optB88-vdW run on WMoC (tungsten molybdenum carbide) [Pca21] finished: volume = 12.6 Å³ per atom
r2SCAN run on Cs2PbHgCl6 (cesium lead mercury chloride) [Fm-3m], -3.6% uniaxial deformation along [111] finished: volume = 32.8 Å³ per atom
r2SCAN+rVV10 run on C5FeO5 [C2/c] finished: volume = 14.7 Å³ per atom; vs measured: volume = 16.01 Å³/atom (diffraction)
MS-B86bl run on Au2In2SnSb (gold indium tin antimonide) [R3m] finished: volume = 24.5 Å³ per atom
PBEsol run on GaAlNSb [Pmc21] finished: volume = 18.2 Å³ per atom
EAM (force field) run on intermetallic Ti2Fe [I4/mmm], under biaxial strain of +1% in the (110) plane (remark: doubtful: it relaxed to a cell whose proportions differ from the given one's by over 8%) finished: volume = 15.3 Å³ per atom
PBEsol run on Ag3CuSe2 (silver copper selenide) [Ibam] (remark: doubtful: it relaxed to a cell whose proportions differ from the given one's by over 8%) finished: volume = 18.5 Å³ per atom
PET-OMAD-S (machine-learned potential) run on intermetallic NiPtBi3 [P21/m], +1.5% uniaxial deformation along [001] finished: volume = 23.0 Å³ per atom
PBEsol run on intermetallic Hf3PdNi2 [P4/mmm] finished: volume = 16.2 Å³ per atom
MACE-MPA-0 (machine-learned potential) run on intermetallic FeCoMn [Pnma] finished: volume = 10.8 Å³ per atom
HSE06 run on Sr2Ti2SnO8 [C2/m] finished: volume = 13.9 Å³ per atom
rev-vdW-DF2 run on γ-GaSe [R3m], +2.4% uniaxial strain along [1-100] finished: volume = 25.2 Å³ per atom; vs measured: unstrained GaSe (P63/mmc): volume = 24.24 Å³/atom (diffraction)